* MoPtAl2 [P4/mmm], -2% biaxial strain in the (001) plane: DFT-HSE06 (remark: without LO-TO splitting) maximum zone-center phonon frequency (no LO-TO splitting) 361 cm⁻¹
* GaAl5NAs5 [P3m1]: GFN1-xTB (tight binding) (remark: without LO-TO splitting) maximum zone-center phonon frequency (no LO-TO splitting) 564 cm⁻¹
* orthorhombic GaSc<sub>5</sub>N<sub>6</sub> [Pmmm]: PET-OMAD-S (machine-learned potential) (remark: without LO-TO splitting) maximum zone-center phonon frequency (no LO-TO splitting) 667 cm⁻¹
* Fe2CoNiPd4P4 [I-42m], +2.25% shear strain between [100] and [001]: MACE-MPA-0 (machine-learned potential) (remark: without LO-TO splitting) maximum zone-center phonon frequency (no LO-TO splitting) 393 cm⁻¹
* Rb3NbSe4 [I-43m]: DFT-r2SCAN (remark: without LO-TO splitting) maximum zone-center phonon frequency (no LO-TO splitting) 308 cm⁻¹
* tetragonal Al<sub>3</sub>NiCo<sub>2</sub> [P4/mmm]: MACE-MPA-0 (machine-learned potential) (remark: without LO-TO splitting) maximum zone-center phonon frequency (no LO-TO splitting) 350 cm⁻¹
* NaRhF6 [R-3, #148], -2.4% biaxial strain in the (0001) plane, other dimensions held: DFT-r2SCAN (remark: without LO-TO splitting) maximum zone-center phonon frequency (no LO-TO splitting) 653 cm⁻¹
* orthorhombic scandium digermanide (ScGe<sub>2</sub>) [Cmcm], under biaxial strain of +1% in the (001) plane: DFT-r2SCAN (remark: without LO-TO splitting) maximum zone-center phonon frequency (no LO-TO splitting) 266 cm⁻¹
* orthorhombic Pb<sub>2</sub>BaF<sub>6</sub> [Immm]: DFT-PBEsol (remark: without LO-TO splitting) maximum zone-center phonon frequency (no LO-TO splitting) 311 cm⁻¹
* BiSbSTe2 [Cm], -2% uniaxial strain along [010]: PET-OMAD-S+D3(BJ) (machine-learned potential) (remark: without LO-TO splitting) maximum zone-center phonon frequency (no LO-TO splitting) 226 cm⁻¹
* hexagonal InTi<sub>2</sub>O [P6<sub>3</sub>/mmc]: DFT-PBEsol (remark: without LO-TO splitting) maximum zone-center phonon frequency (no LO-TO splitting) 485 cm⁻¹
* trigonal GaScN<sub>2</sub> [P3m1], under uniaxial strain of -3% in the [1-100] direction: DFT-PBEsol (remark: without LO-TO splitting) maximum zone-center phonon frequency (no LO-TO splitting) 628 cm⁻¹
* Mg3Hg3Se5Te [P3m1]: DFT-PBEsol (remark: without LO-TO splitting) maximum zone-center phonon frequency (no LO-TO splitting) 292 cm⁻¹
* cubic RhMnTe [F-43m]: MACE-MPA-0 (machine-learned potential) (remark: without LO-TO splitting) maximum zone-center phonon frequency (no LO-TO splitting) 178 cm⁻¹
* trigonal Zn<sub>3</sub>MgSe<sub>2</sub>Te<sub>2</sub> [P3m1], under biaxial strain of -2.4% in the (0001) plane: DFT-PBEsol (remark: without LO-TO splitting) maximum zone-center phonon frequency (no LO-TO splitting) 316 cm⁻¹
* trigonal Sn<sub>2</sub>ZrS<sub>3</sub>Se<sub>3</sub> [P3m1], under biaxial strain of -0.5% in the (0001) plane: HSE06+D3(BJ) (remark: without LO-TO splitting) maximum zone-center phonon frequency (no LO-TO splitting) 352 cm⁻¹
* orthorhombic germania (GeO<sub>2</sub>) [Ibam], 6 GPa: HSE06+D3 (remark: without LO-TO splitting) maximum zone-center phonon frequency (no LO-TO splitting) 843 cm⁻¹ [observed: GeO2 (rutile-type, P42/mnm) at ambient pressure: highest zone-centre phonon 873 cm⁻¹ (300 K, micro-Raman spectroscopy)]
* trigonal SnTaS<sub>3</sub>Se [P3m1]: r²SCAN+D3(BJ) (remark: without LO-TO splitting) maximum zone-center phonon frequency (no LO-TO splitting) 375 cm⁻¹
* trigonal yttrium(III) selenide (Y<sub>2</sub>Se<sub>3</sub>) [P-3m1]: DFT-HSE06 (remark: without LO-TO splitting) maximum zone-center phonon frequency (no LO-TO splitting) 206 cm⁻¹
* orthorhombic Sn<sub>3</sub>Si<sub>2</sub> [Imm2]: DFT-PBEsol (remark: without LO-TO splitting) maximum zone-center phonon frequency (no LO-TO splitting) 376 cm⁻¹
* NaLaVO4 [P4/nmm], -2.25% uniaxial strain along [001], other dimensions held: SevenNet-0 (machine-learned potential) (remark: not the ground state; without LO-TO splitting) maximum zone-center phonon frequency (no LO-TO splitting) 890 cm⁻¹
* tetragonal B<sub>7</sub>N<sub>4</sub>P<sub>3</sub> [I-4m2], 4.5 GPa: DFT-r2SCAN (remark: without LO-TO splitting) maximum zone-center phonon frequency (no LO-TO splitting) 1091 cm⁻¹
* Zr3SnO8 [P-43m]: DFT-PBEsol (remark: without LO-TO splitting) maximum zone-center phonon frequency (no LO-TO splitting) 701 cm⁻¹
* C40 vanadium disilicide, under uniaxial strain of +2.4% in the [11-20] direction: DFT-HSE06 (remark: without LO-TO splitting) maximum zone-center phonon frequency (no LO-TO splitting) 451 cm⁻¹
* orthorhombic Al<sub>2</sub>NP [Pmn2<sub>1</sub>], under biaxial strain of -2% in the (001) plane: DFT-r2SCAN (remark: without LO-TO splitting) maximum zone-center phonon frequency (no LO-TO splitting) 674 cm⁻¹
* tetragonal B<sub>3</sub>N<sub>2</sub>P [I-4m2], 6 GPa: GFN1-xTB (tight binding) (remark: without LO-TO splitting) maximum zone-center phonon frequency (no LO-TO splitting) 1009 cm⁻¹
* tetragonal Rh<sub>2</sub>TiHf<sub>3</sub> [P4mm], -2.25% equibiaxial strain in (001), other strain components zero: DFT-r2SCAN (remark: without LO-TO splitting) maximum zone-center phonon frequency (no LO-TO splitting) 287 cm⁻¹
* orthorhombic AlIn<sub>4</sub>As<sub>5</sub> [Imm2]: DFT-PBEsol (remark: without LO-TO splitting) maximum zone-center phonon frequency (no LO-TO splitting) 336 cm⁻¹
* trigonal TiHf<sub>2</sub>Se<sub>3</sub>Te<sub>3</sub> [P3m1], under uniaxial strain of +1.5% in the [11-20] direction: r²SCAN+D3(BJ) (remark: without LO-TO splitting) maximum zone-center phonon frequency (no LO-TO splitting) 267 cm⁻¹
* monoclinic silver metaborate (AgBO<sub>2</sub>) [C2/c]: r²SCAN+rVV10 (remark: without LO-TO splitting) maximum zone-center phonon frequency (no LO-TO splitting) 1242 cm⁻¹
* monoclinic PtNb<sub>2</sub>Ta<sub>2</sub> [Cm], under uniaxial strain of +1.2% in the [010] direction: DFT-PBEsol (remark: without LO-TO splitting) maximum zone-center phonon frequency (no LO-TO splitting) 239 cm⁻¹
* cubic Co<sub>2</sub>MnGe [Fm-3m], under uniaxial strain of -0.8% in the [111] direction: DFT-r2SCAN (remark: without LO-TO splitting) maximum zone-center phonon frequency (no LO-TO splitting) 291 cm⁻¹